First-principles data

hexagonal titanium dioxide (P63/mmc, No. 194) by SevenNet-0+D3(BJ) (machine-learned potential) => formation energy per atom -2.93 eV/atom [lab value: TiO2 (phase not stated): formation enthalpy = -944.7 kJ/mol (298 K)]
monoclinic Pb2Y5O12 (C2/m, No. 12) by PBEsol => electronic density of states near the Fermi level (within about 0.4 eV) 0.757 states/eV per atom
orthorhombic CuPtPTe2 (Cmc21, No. 36), (100) in-plane biaxial strain of -1% by PBEsol => theoretical band gap Eg 0.00 eV
rhombohedral NbTaCr2C4 (R3m, No. 160), R3m ordering, 30% unlike pairs by r²SCAN => ρ 8.693 g/cc, average nearest-neighbor distance 2.149 angstrom, unit cell dimension a 3.112 angstrom, c 58.19 angstrom
trigonal VMnInF6 (P312, No. 149), [11-20] axis strained uniaxially by -3.6% by PBEsol+DMFT => theoretical band gap Eg 0.00 eV
monoclinic Fe4V3TiTa4 (P2/m, No. 10) by r²SCAN => formation energy per atom -0.05 eV/atom
tetragonal Al4CuPd3La2 (P-4m2, No. 115) by vdW-DF-cx => theoretical band gap Eg 0.00 eV
orthorhombic GaZnRu2Cr (Pmmn, No. 59) by optB86b-vdW (remark: doubtful: it includes the strain energy of another functional's geometry) => formation energy per atom -0.04 eV/atom
La3Y2AlO9 (P3m1) by M11 => theoretical band gap Eg 9.72 eV
orthorhombic bismuth antimonate (Cmmm, No. 65) by SCAN => cell volume per atom 14.2 Å^3/atom [lab value: BiSbO4 (C2/c): volume = 12.86 Å³/atom (293 K, diffraction)]
KBiSTe (R3m) by SevenNet-0 (machine-learned potential) => cell volume per atom 32.9 Å^3/atom
MoFeGa (Imm2), spins up-up-down by optB86b-vdW => net spin moment 0.00 μB/atom